DFT results

compound  space group  case  functional  result  experiment
Pb2Zn2Se3Te  Pm  on the lattice of Cd2Zn2Se3Te  GGA-PBEsol  mean nearest-neighbour (NN) spacing 2.548 angstrom; ⟨d⟩ from the Pb site to its 4 NNs 2.959 angstrom  -
aluminum nitride (AlN)  -  -1.6% (101̄0) biaxial strain  GGA-PBE  m_h* (harmonic average over directions) 0.662 m₀; energy relative to the unstrained structure 6.874 meV per atom; mean biaxial stress (tension positive) -6.465 GPa  -
NiFeSi₄  R3̄m, no. 166  -  optB86b-vdW  density of electronic states g(E) within roughly 0.2 eV on either side of the Fermi level 0.406 states/eV per atom  -
HgCdBa₂Se₄  Pmn2₁, no. 31  -  MACE-MPA-0 (machine-learned potential)  cell volume per atom 31.8 Å3/atom  -
MoSiAs  P4/nmm  -  MACE-MPA-0 (machine-learned potential)  cell volume per atom 15.5 Å3/atom  -
H12CuSnN2O6  P-1  -  r²SCAN+D3(BJ)  a-axis length 4.777 angstrom; lattice parameter b 5.511 angstrom; lattice parameter c 6.601 angstrom; density 3.211 g/cc; mean nearest-neighbour (NN) spacing 1.093 angstrom; shortest Sn–neighbor distance in the first coordination shell 2.051 angstrom  -
PbPd₅Si  R3m, no. 160  -  GGA-PBEsol  formation energy from the elements -0.26 eV per atom  -
PbSnCe₂O₆  R3, no. 146  -  GGA-PBEsol  a-axis length 6.173 angstrom; lattice parameter c 14.73 angstrom; density 7.194 g/cc; mean nearest-neighbour (NN) spacing 2.244 angstrom; shortest O–neighbor distance in the first coordination shell 2.193 angstrom; largest O–ligand distance in the first coordination shell 2.448 angstrom  -
LaNbO4  P-4m2  -  AM05  cell volume per atom 12.4 Å3/atom  LaNbO4 (C2/c): volume 13.85 Å³/atom (diffraction)
ZrHf2S6  -  sheet  optB86b-vdW  ionization potential 6.46 eV  -
wurtzite InP  P63mc  -  GGA-PBEsol  G_VRH 31.94 GPa; isotropic Young's modulus in the Voigt–Reuss–Hill (VRH) scheme 82.61 GPa; elastic stiffness c11 112.9 GPa; elastic stiffness c12 48.91 GPa; elastic stiffness c13 36.57 GPa  InP (F-43m): Young's modulus 95 GPa (polycrystal); InP (zincblende, F-43m): shear modulus 36.5 GPa (isotropic polycrystal average)
Ag₃Ca₃P₂As  P6̄, no. 174  -  PET-OMat-S (machine-learned potential)  formation energy from the elements -0.76 eV per atom  -